Calculated properties

Q: What does DFT (LDA) give for Fe<sub>4</sub>CoMn<sub>2</sub>Ni (R3m, No. 160)?
A: The mean atomic volume is 10.3 Å3/atom.

Q: What does MACE-MPA-0 (machine-learned potential) give for Co<sub>3</sub>Cu<sub>3</sub>Sn<sub>2</sub> (Pmm2, No. 25)?
A: The mean atomic volume is 13.5 Å3/atom.

Q: What does MACE-MPA-0+D3(BJ) (machine-learned potential) give for ordered MoSe<sub>1.5</sub>Te<sub>0.5</sub> (Imm2, No. 44)?
A: The mean atomic volume is 21.4 Å3/atom.

Task: estimate the GFN1-xTB (tight binding) result for B<sub>5</sub>P<sub>3</sub>As<sub>2</sub> (R3m, No. 160) (+3% biaxial strain in the (0001) plane).
Answer: mean atomic volume 13.0 Å3/atom

Task: estimate the DFT-PBEsol result for calcite (calcium carbonate).
Answer: mean atomic volume 12.2 Å3/atom
In experiments on it, the volume is 12.24 Å³/atom (diffraction).

Q: What does DFT-PBEsol give for Si<sub>5</sub>C<sub>3</sub> (Cm, No. 8) (-1.6% biaxial strain in the (001) plane)?
A: The mean atomic volume is 12.3 Å3/atom.

Task: estimate the DFT-PBE result for GaAlPSb (R3m, No. 160).
Answer: mean atomic volume 25.6 Å3/atom

Task: estimate the MACE-MPA-0 (machine-learned potential) result for ZrGeO<sub>4</sub> (zirconium germanate) (R-3m, No. 166) (remark: doubtful: it relaxed to a cell whose proportions differ from the given one's by over 8%).
Answer: mean atomic volume 10.4 Å3/atom
As measured, ZrGeO4 (I41/a) has a volume of 10.41 Å³/atom (diffraction).

Task: estimate the WC result for cubic tungstic oxide.
Answer: mean atomic volume 13.9 Å3/atom
When WO3 (P21/c) is measured, the volume is 13.22 Å³/atom (diffraction).

Task: estimate the DFT-PBEsol result for Sr<sub>2</sub>MgWO<sub>6</sub> (strontium magnesium tungstate) (P4/mbm, No. 127).
Answer: mean atomic volume 12.6 Å3/atom

Task: estimate the DFT-PBE result for NbZr<sub>3</sub>N<sub>4</sub> (Cmmm, No. 65).
Answer: mean atomic volume 11.8 Å3/atom

Q: What does GFN1-xTB (tight binding) give for fcc iridium?
A: The mean atomic volume is 15.2 Å3/atom.
Measurements on it find a volume of 14.15 Å³/atom (diffraction).

Q: What does DFT (LDA) give for hcp Re (P63/mmc) (+3% biaxial strain in the (11-20) plane)?
A: The mean atomic volume is 14.8 Å3/atom.
In experiments on unstrained Re (P63/mmc), the volume is 14.71 Å³/atom (diffraction).

Task: estimate the DFT-PBEsol result for SrHfO<sub>3</sub> (strontium hafnate) (P4/mbm, No. 127) (-0.75% uniaxial strain along [110]).
Answer: mean atomic volume 13.4 Å3/atom

Task: estimate the DFT-PBE result for hcp thallium metal (at 3 GPa).
Answer: mean atomic volume 28.5 Å3/atom
Measurements on Tl (P63/mmc) at ambient pressure find a volume of 28.04 Å³/atom (5 K, diffraction).

Q: What does DFT-PBEsol give for Sn<sub>2</sub>Zn<sub>2</sub>S<sub>3</sub>Se (P3m1, No. 156)?
A: The mean atomic volume is 25.9 Å3/atom.

Q: What does DFT-PBEsol give for K2NiF4-type Sr<sub>2</sub>ZrO<sub>4</sub> (at 12 GPa)?
A: The mean atomic volume is 14.1 Å3/atom.

Q: What does DFT (LDA) give for Li<sub>6</sub>NBr<sub>3</sub> (C2/m, No. 12)?
A: The mean atomic volume is 17.0 Å3/atom.
In experiments on Li6NBr3 (Fm-3m), the volume is 17.59 Å³/atom (diffraction).

Q: What does rigid-ion Morse (force field) give for Sc<sub>2</sub>O<sub>3</sub> (scandium(III) oxide) (R-3c, No. 167) (at 4 GPa)?
A: The mean atomic volume is 11.5 Å3/atom.
Experimentally, Sc2O3 (Ia-3) at ambient pressure has a volume of 11.80 Å³/atom (diffraction).

Q: What does DFT (LDA) give for HgGeSbBi (R3m, No. 160)?
A: The mean atomic volume is 32.4 Å3/atom.

Q: What does RPBE give for L12 ScPd3 (Pm-3m)?
A: The mean atomic volume is 16.5 Å3/atom.
Measurements on ScPd3 (Pm-3m) find a volume of 15.50 Å³/atom (diffraction).

Task: estimate the DFT-PBE result for Li<sub>2</sub>BC<sub>2</sub> (I4/mmm, No. 139).
Answer: mean atomic volume 9.8 Å3/atom

Q: What does PET-OMat-S (machine-learned potential) give for V<sub>2</sub>CN (P4/mmm, No. 123) (-1.6% biaxial strain in the (110) plane)?
A: The mean atomic volume is 8.7 Å3/atom.

Q: What does DFT-PBEsol give for Ag<sub>3</sub>PO<sub>4</sub> (silver(I) phosphate) (P-43n, No. 218)?
A: The mean atomic volume is 13.4 Å3/atom.
Experimentally, Ag3PO4 (P-43n) has a volume of 13.68 Å³/atom (diffraction).